Computed values

Na4Cr3FeO8 in C2; r²SCAN; magnetic moment 0.12 μB per atom
Co-Fe compound CoFe in Cmm2, No. 35, +4.5% biaxial strain in the (010) plane; r²SCAN; magnetic moment 2.31 μB per atom; vs experiment: CoFe (Pm-3m): net moment = 2.42 μB/atom (at room temperature, by vibrating sample magnetometry, on an annealed powder)
cubic KMnF3, +1% biaxial strain in the (001) plane; PBEsol; magnetic moment 0.00 μB per atom
calcium silver cobalt arsenide (CaAgCoAs2) in I-4m2, No. 119; r²SCAN; magnetic moment 0.00 μB per atom
Ti-Co-Ni-Ga compound TiCoNiGa in P4mm, No. 99; PBE; magnetic moment 0.22 μB per atom
cobalt chloride (CoCl2) in C2/m, No. 12, on the lattice of FeCl2; PBE+D2; magnetic moment 0.00 μB per atom
manganese telluride (MnTe) in Fm-3m, No. 225, +1% biaxial strain in the (111) plane; PBEsol (remark: not the ground state); magnetic moment 2.13 μB per atom
VFeBr6, sheet, -1.6% biaxial strain in its plane; PBEsol (remark: not the ground state); magnetic moment 0.76 μB per atom